Experimentally, undoped Se (P3121) has a band gap of 1.8 eV (0 K). We ran PBEsol+D3(BJ) on substitutional S in trigonal selenium (1 in 27) and found that its calculated widest gap near the Fermi level is 0.825 eV and its calculated gap between filled and empty levels is 0.825 eV. When monoclinic InAl7N4P4 in Cm is calculated with r2SCAN, the calculated widest gap near the Fermi level is 0.911 eV and the calculated gap between filled and empty levels is 0.911 eV. We ran PBEsol on orthorhombic Mg4ZnO5 in Immm and found that its calculated widest gap near the Fermi level is 3.205 eV and its calculated gap between filled and empty levels is 3.205 eV. We ran HSE06 on a neutral Se self-interstitial in trigonal Cd2SSe in P3m1 (36-atom cell) and found that its calculated widest gap near the Fermi level is 1.535 eV and its calculated gap between filled and empty levels is 1.535 eV. When a neutral vacancy on the Sn sublattice in monoclinic GeSnO4 in P21/c (36-atom cell) is calculated with HSE06 (remark: doubtful), the calculated widest gap near the Fermi level is 0.727 eV. In the lab, CoAl2O4 (Fd-3m) shows a band gap of 3.9 eV (powder, nanostructure, diffuse reflectance). When a neutral Co-on-Al antisite in cobalt aluminate spinel (28-atom cell) is calculated with HSE06, the calculated widest gap near the Fermi level is 3.454 eV, the calculated gap between filled and empty levels is 3.454 eV, the net spin moment of the cell is 0.000 μB and the largest spin moment on one atom is 2.678 μB. When Ba3GeO5 in I4/mcm is calculated with r2SCAN, the calculated widest gap near the Fermi level is 3.771 eV and the calculated gap between filled and empty levels is 3.771 eV. When monoclinic Al4As2PSb in Pm is calculated with PBE, the calculated widest gap near the Fermi level is 0.748 eV and the calculated gap between filled and empty levels is 0.748 eV. When monoclinic In3Ga4AlP8 in Pm is calculated with r2SCAN, the calculated widest gap near the Fermi level is 1.575 eV and the calculated gap between filled and empty levels is 1.575 eV. We ran r2SCAN on a neutral Ga-on-Al antisite in trigonal InGaAlAs3 in P3m1 (24-atom cell) and found that its calculated widest gap near the Fermi level is 0.548 eV and its calculated gap between filled and empty levels is 0.548 eV. When a Ge atom occupying a Ga lattice site (site 1 of 2) in monoclinic GaAlN2 in Cm (1 in 8) is calculated with PBE, the calculated widest gap near the Fermi level is 2.461 eV and the calculated gap between filled and empty levels is 0.000 eV. Experiment gives undoped CsCl (Pm-3m) a band gap of 8.3 eV. When a neutral Cl self-interstitial in alpha-cesium chloride (32-atom cell) is calculated with HSE06@PBE, the calculated widest gap near the Fermi level is 3.582 eV, the calculated gap between filled and empty levels is 1.815 eV, the net spin moment of the cell is 1 μB and the largest spin moment on one atom is 0.228 μB. When a neutral vacancy on the O sublattice in cubic barium zinc tungstate in Fm-3m (40-atom cell) is calculated with HSE06@PBE, the calculated widest gap near the Fermi level is 2.309 eV and the calculated gap between filled and empty levels is 2.142 eV. We ran PBE on a neutral vacancy on the N sublattice (next to 4 Sc and 2 Y) in monoclinic Sc4YN5 in C2/m (50-atom cell) and found that its calculated widest gap near the Fermi level is 0.349 eV and its calculated gap between filled and empty levels is 0.000 eV. When In2GaP3 in P3m1 is calculated with LDA, the calculated widest gap near the Fermi level is 0.454 eV and the calculated gap between filled and empty levels is 0.454 eV. When a Nb atom occupying a Te lattice site in rhombohedral WTeO6 in R-3 (under +1% of biaxial strain in the (0001) plane (on the ordered crystal's own axes), 1 in 4) is calculated with PBE (remark: doubtful: the moment doesn't fit the electron count, so bands are partly filled on this k-mesh), the calculated widest gap near the Fermi level is 1.507 eV and the calculated gap between filled and empty levels is 0.000 eV. We ran HSE06@PBE on a neutral vacancy on the O sublattice (next to 1 Ge and 2 Si) in orthorhombic SnGeSi2O8 in Cmmm (24-atom cell) and found that its calculated widest gap near the Fermi level is 3.925 eV and its calculated gap between filled and empty levels is 3.925 eV. Measurements on undoped Si3N4 (P31c) find an optical gap of 5.6 eV (powder, diffuse reflectance edge). When an O atom occupying a N lattice site (site 2 of 4) in α-silicon nitride (1 in 16) is calculated with PBE+D3, the calculated widest gap near the Fermi level is 4.085 eV and the calculated gap between filled and empty levels is 0.000 eV. When a neutral S self-interstitial in trigonal Ga2SeS in P-3m1 (32-atom cell) is calculated with PBE+D4, the calculated widest gap near the Fermi level is 1.014 eV and the calculated gap between filled and empty levels is 1.014 eV. When Cd2ZnS3 in P3m1 is calculated with PBE, the calculated widest gap near the Fermi level is 1.200 eV and the calculated gap between filled and empty levels is 1.200 eV. When trigonal W3MoS7Se in P3m1 is calculated with B3LYP, the calculated widest gap near the Fermi level is 1.775 eV and the calculated gap between filled and empty levels is 1.775 eV. When a sheet of BiSbTe3 is calculated with HSE06@PBE, the calculated widest gap near the Fermi level is 1.237 eV and the calculated gap between filled and empty levels is 1.237 eV. When N substituting for O (next to 1 W) in WMoO6 in P4mm (1 in 24) is calculated with HSE06, the calculated widest gap near the Fermi level is 0.685 eV, the calculated gap between filled and empty levels is 0.000 eV, the net spin moment of the cell is 1 μB and the largest spin moment on one atom is 0.533 μB. When a neutral vacancy on the As sublattice in monoclinic Ca2Mg4AsN3 in Cm (50-atom cell) is calculated with HSEsol, the calculated widest gap near the Fermi level is 0.638 eV, the calculated gap between filled and empty levels is 0.331 eV, the net spin moment of the cell is 1 μB and the largest spin moment on one atom is 0.041 μB.